{"compound": "CuAgO2", "space_group": "C2/m, No. 12", "system": "biaxial ε∥ = -3%, (001) plane", "method": "DFT-PBE", "lattice constant b [Å]": 2.737, "c [Å]": 6.038, "mean nearest-neighbour (NN) spacing [Å]": 1.919, "shortest O–neighbor distance in the first coordination shell [Å]": 1.855, "d_max from O to its first coordination shell [Å]": 1.855, "experiment": "CuAgO2 (C2/m): a = 6.076, b = 2.809, c = 5.873 Å (neutron powder diffraction, on the paper's own axes)"}
{"compound": "GeS", "system": "sheet, +0.8% uniaxial strain in its plane, at right angles to a shortest lattice vector", "method": "DFT-PBEsol", "remark": "doubtful", "lattice constant b [Å]": 4.041}
{"compound": "ZnSnO3", "space_group": "Cm", "method": "DFT-PBEsol", "lattice constant b [Å]": 3.188, "density ρ [g/cm3]": 6.548, "β (conventional cell) [°]": 95.66}
{"compound": "ordered BiScSe1.5Te1.5", "space_group": "Cm, No. 8", "system": "at 6 GPa", "method": "PBE+D3(BJ)", "lattice constant b [Å]": 3.772, "c [Å]": 8.949, "density ρ [g/cm3]": 7.847, "mean nearest-neighbour (NN) spacing [Å]": 2.794, "volume change [%]": -16.37}
{"compound": "ordered In0.125Ga0.875Se0.5S0.5", "space_group": "Cm, No. 8", "system": "under uniaxial strain of -2% in the [010] direction", "method": "PBE+D3(BJ)", "lattice constant b [Å]": 3.633, "c [Å]": 6.459, "density ρ [g/cm3]": 4.655, "mean nearest-neighbour (NN) spacing [Å]": 2.399, "shortest Se–neighbor distance in the first coordination shell [Å]": 2.436, "d_max from Se to its first coordination shell [Å]": 2.602}
{"compound": "ordered K0.5Na0.5HS", "space_group": "Pm, No. 6", "method": "DFT-PBE", "lattice constant b [Å]": 4.944, "c [Å]": 6.330, "density ρ [g/cm3]": 1.633, "mean nearest-neighbour (NN) spacing [Å]": 1.861, "β (conventional cell) [°]": 99.99, "shortest H–neighbor distance in the first coordination shell [Å]": 1.355}
{"compound": "CaSnO2Se", "space_group": "Amm2", "system": "at 10 GPa", "method": "DFT-PBE", "remark": "doubtful", "lattice constant b [Å]": 5.746, "c [Å]": 5.667, "mean nearest-neighbour (NN) spacing [Å]": 2.299, "average Sn-site bond length (4 nearest neighbors) [Å]": 2.036}
{"compound": "CuAuO4", "space_group": "Amm2, No. 38", "method": "PBE+D3(BJ)", "remark": "doubtful", "lattice constant b [Å]": 2.991, "mean nearest-neighbour (NN) spacing [Å]": 1.975, "shortest Au–neighbor distance in the first coordination shell [Å]": 2.027, "d_max from Au to its first coordination shell [Å]": 2.030}
{"compound": "ordered In0.5Ga1.5O3", "space_group": "Cm, No. 8", "method": "DFT-PBEsol", "lattice constant b [Å]": 3.175, "density ρ [g/cm3]": 5.986, "mean nearest-neighbour (NN) spacing [Å]": 1.881, "β (conventional cell) [°]": 108.5}
{"compound": "ordered Sc2Se1.5Te1.5", "space_group": "C2, No. 5", "method": "DFT-PBEsol", "lattice constant b [Å]": 6.761, "c [Å]": 6.948, "density ρ [g/cm3]": 5.291, "mean nearest-neighbour (NN) spacing [Å]": 2.715, "β (conventional cell) [°]": 110.8, "shortest Te–neighbor distance in the first coordination shell [Å]": 2.838}
{"compound": "ordered SnS0.5Se0.5", "system": "2D form", "method": "DFT-PBE", "remark": "doubtful", "lattice constant b [Å]": 4.405}
{"compound": "SnInAg5Sb", "space_group": "Pmm2, No. 25", "method": "DFT-PBEsol", "remark": "doubtful", "lattice constant b [Å]": 6.175, "d_max from Sn to its first coordination shell [Å]": 3.152}